Crystal & Symmetry & System & Method & Remark & Average volume per atom [Å³/atom] & lab value \\
\hline
Li & Im-3m & - & rVV10 & - & 19.9 & volume 21.63 Å³/atom (293 K, diffraction) \\
ordered Ta$_{0.5}$Nb$_{0.5}$Te$_{4}$ & P422 & - & revPBE & - & 31.1 & - \\
Mg$_{3}$SeTe$_{2}$ & Imm2 & under biaxial strain of +1.5% in the (010) plane & DFT (LDA) & - & 30.2 & - \\
ZrCu2Au & Fm-3m & - & DFT (PBE) & - & 15.7 & - \\
ordered CuSe$_{0.5}$Te$_{0.5}$ & P-6m2 & under uniaxial strain of -0.8% in the [0001] direction & DFT (r2SCAN) & - & 18.7 & - \\
ordered Mg$_{0.5}$Zn$_{0.5}$O & P-4m2 & under biaxial strain of +1% in the (001) plane & DFT (LDA) & - & 11.6 & - \\
Ta$_{3}$NiSi$_{4}$ & Pm & - & DFT (PBE) & - & 14.8 & - \\
Fe$_{2}$Co$_{3}$Pt$_{7}$Mn$_{2}$ & P4mm & - & DFT (PBEsol) & - & 13.4 & - \\
TaW2Mo3 & Pm & +0.75% uniaxial strain along [100] & EAM (force field) & - & 16.1 & - \\
calcite-type InBO3 & R-3c & - & DFT (LDA) & - & 10.3 & volume 10.36 Å³/atom (296 K, diffraction) \\
Al3GaP2As2 & Fmm2 & - & PET-OMAD-S (machine-learned potential) & - & 21.6 & - \\
GeSb$_{2}$S$_{4}$ & I-4m2 & - & AM05 & - & 22.5 & - \\
ordered Si$_{0.5}$Sn$_{0.5}$ & F-43m & - & PW91 & - & 28.3 & - \\
LiCu & R-3m & - & PBE+D3 & - & 11.8 & - \\
B$_{3}$Ta$_{3}$N$_{8}$ & P-6 & - & DFT (PBEsol) & - & 11.1 & - \\
ZrTaC$_{2}$ & Pmm2 & under biaxial strain of -0.75% in the (001) plane & DFT (PBEsol) & - & 11.6 & - \\
η′-Cu$_{6}$Sn$_{5}$ & - & - & DFT (r2SCAN) & - & 17.7 & volume 17.78 Å³/atom (diffraction) \\
wurtzite aluminum nitride & - & under uniaxial strain of -2.25% in the [11-20] direction & rev-vdW-DF2 & - & 10.5 & unstrained AlN (P63mc): volume 10.43 Å³/atom (diffraction) \\
Pb$_{5}$CdTe$_{6}$ & C2/m & under uniaxial strain of +4.5% in the [010] direction & DFT (PBE) & - & 34.8 & - \\
CdI2-type manganese iodide & - & at 8 gigapascals & rev-vdW-DF2 & not the ground state & 26.7 & - \\
Mn2FeSb & F-43m & - & MACE-MPA-0 (machine-learned potential) & - & 13.6 & - \\
hcp hafnium & P6$_{3}$/mmc & - & DFT (PBEsol) & - & 21.5 & volume 22.35 Å³/atom (diffraction) \\
PbGe4Se3Te2 & R3m & +1.2% biaxial strain in the (0001) plane & SevenNet-0 (machine-learned potential) & - & 27.5 & - \\
YScN$_{2}$ & P4/mmm & - & SevenNet-l3i5 (machine-learned potential) & - & 13.3 & - \\
1T-platinum diselenide & - & under biaxial strain of -1% in the (0001) plane & optB88-vdW & doubtful: it relaxed to a cell whose proportions differ from the given one's by over 8% & 22.1 & unstrained PtSe2 (P-3m1): volume 20.18 Å³/atom (diffraction) \\
Co2Cu3 & R-3m & - & MACE-MPA-0 (machine-learned potential) & - & 11.5 & - \\
ordered Sn$_{0.5}$Si$_{0.5}$O$_{2}$ & Cmmm & under biaxial strain of -2% in the (001) plane & DFT (PBE) & - & 9.9 & - \\
Mn$_{2}$CoO$_{3}$ & Immm & under biaxial strain of -1.6% in the (001) plane & DFT (PBEsol) & - & 9.6 & - \\
Ga2Al3As4Sb & R3m & - & DFT (PBEsol) & - & 24.2 & - \\
LaBi3O8 & Cm & +3% biaxial strain in the (100) plane & MACE-MPA-0 (machine-learned potential) & - & 16.1 & - \\
LiBaLaTeO6 & F-43m & at 16 GPa & DFT (PBE) & - & 11.7 & - \\
TaNbAsP & Imm2 & - & DFT (PBEsol) & - & 16.4 & - \\